Calculated properties

Ga4AlAs3N2 (space group C2), at a pressure of 8 GPa by hybrid DFT (HSE06) -> longest distance from Ga to its first shell of neighbours 1.977 Å, change in volume -6.307 %
SrV2O6 (space group C2/m) by WC (remark: doubtful) -> mean electron effective mass 1.98 m_e
TiMnCoSn (space group F-43m), biaxially strained by -1.5% in the (001) plane by LAK -> volume 13.9 Å³/atom
Pb2Cd2S3Te (space group Cm) by DFT (PBEsol) (remark: doubtful: this method may have relaxed the cell to another structure than the given one) -> lowest optical phonon at the zone centre (negative if imaginary) 42.57 cm⁻¹
CuAlS2 (space group C2) by DFT (PBEsol) -> density 3.184 g/cm³, mean distance to the nearest neighbour 2.167 Å, lattice constant a 8.176 Å, lattice constant b 9.497 Å, lattice constant c 5.797 Å, β of the conventional cell 134.2 °; vs experimental value: CuAlS2 (chalcopyrite, I-42d): density = 3.47 g/cm³
γ-GaSe (space group R3m), +0.8% uniaxial strain along [1-100] by r²SCAN+D3(BJ) -> volume 24.6 Å³/atom; vs experimental value: unstrained GaSe (P63/mmc): volume = 24.24 Å³/atom (diffraction)
SiGeC3 (space group Cm) by DFT (PBEsol) -> hole mass (harmonic mean over directions) 0.327 m_e, highest zone-centre vibration of the computed cell 934.4 cm⁻¹
TiMo5 (space group Cmmm) by DFT (r2SCAN) -> volume 15.6 Å³/atom
Ni4AuIn3 (space group P4/mmm) by r²SCAN+rVV10 -> volume 14.5 Å³/atom
ZnGa2PbN4 (space group Pmm2) by PET-OMat-S (machine-learned potential) (remark: without LO-TO splitting) -> highest zone-center phonon frequency 616 cm-1
ZnSb2 (space group Pna21) by hybrid DFT (HSE06) -> computed band gap 1.28 eV
ScLaAl2Si2 (space group P-3m1) by PET-OMAD-S (machine-learned potential) -> formation energy -0.53 eV/atom